Q: What does LDA give for V2CuRuNi2Ga2 (space group C222)?
A: The calculated band gap is 0.00 eV.

Task: estimate the HSE06 result for Ga₇P₃As₄ (space group R3m, rhombohedral).
Answer: calculated band gap 1.72 eV

Q: What does HISS give for CdZn₃Se₄ (space group Amm2, orthorhombic)?
A: The calculated band gap is 2.54 eV.
In experiments on CdZn3Se4 (alloy, F-43m), the band gap is 2.46 eV (film, 15 K, photoluminescence).

Task: estimate the PBEsol result for CsIn2 (space group Imma).
Answer: calculated band gap 0.00 eV

Task: estimate the HSE06 result for Cd2HfZn3 (space group P4/mmm).
Answer: calculated band gap 0.00 eV

Q: What does HSE06 give for MgCaO₂ (space group Pmmn, orthorhombic)?
A: The calculated band gap is 5.87 eV.

Task: estimate the LDA result for ScAuO2 (space group P63/mmc).
Answer: calculated band gap 1.77 eV

Q: What does PBEsol give for TlAlPAs (space group Cc, monoclinic)?
A: The calculated band gap is 0.40 eV.

Task: estimate the HSE06 result for orthorhombic RuB₂ (-1% isotropic strain within the (100) plane).
Answer: calculated band gap 0.00 eV
Experiment gives unstrained RuB2 (orthorhombic layered, puckered boron honeycomb, Pmmn) a band gap of 0 eV (metallic, no gap).

Q: What does DD-r2SCANH give for ZrPtGe (space group F4̄3m, cubic) (under 4.5 GPa)?
A: The calculated band gap is 1.64 eV.

Q: What does vdW-DF give for Fe₃PtB₂ (space group Fmm2, orthorhombic)?
A: The calculated band gap is 0.00 eV.

Q: What does LDA give for 2H-SiC (space group P6₃mc, hexagonal) (+0.8% strain applied along the [11̄00] axis)?
A: The calculated band gap is 2.15 eV.
Experimentally, unstrained SiC (2H, P63mc) has a band gap of 3.2 eV.

Task: estimate the HSE06 result for CuIn (space group P6₃/mmc, hexagonal) (-1.5% strain applied along the [11̄00] axis).
Answer: calculated band gap 0.00 eV

Q: What does HSE12s give for TaPt₂S₃Se₃ (space group P3m1, trigonal) (-1.6% strain applied along the [11̄00] axis)?
A: The calculated band gap is 0.00 eV.

Q: What does r2SCAN give for InBiO₄ (space group Cmmm, orthorhombic) (+0.75% isotropic strain within the (001) plane)?
A: The calculated band gap is 0.00 eV.

Q: What does TM give for cubic Li₃Sb?
A: The calculated band gap is 0.79 eV.
Measurements on Li3Sb (Fm-3m) find a band gap of 1.25 eV (β).

Q: What does GW (G₀W₀@r2SCAN) give for Sb₃O₄Br (space group P4/mmm, tetragonal)?
A: The calculated band gap is 1.35 eV.

Q: What does LDA give for V₂Ru (space group P4/mmm, tetragonal)?
A: The calculated band gap is 0.00 eV.

Task: estimate the HISS result for PdAuAgIn (space group I4̄m2, tetragonal).
Answer: calculated band gap 0.00 eV

Q: What does HSE06 give for CsCo₂P₂ (space group I4/mmm, tetragonal) (-0.8% strain applied along the [001] axis)?
A: The calculated band gap is 0.00 eV.

Task: estimate the GW (G₀W₀@HSE06) result for Tl2AgRhH6 (space group P-3m1).
Answer: calculated band gap 2.85 eV

Q: What does LDA give for V₂B₃ (space group Cmcm, orthorhombic) (uniaxial ε_[100] = +3%, ε_⊥ = 0)?
A: The calculated band gap is 0.00 eV.

Q: What does r2SCAN+D3(BJ) give for TiAsPO₆F₂ (space group P3m1, trigonal)?
A: The calculated band gap is 2.83 eV.

Q: What does r2SCANh give for PbLaO₂F (space group P2₁/m, monoclinic)?
A: The calculated band gap is 3.69 eV.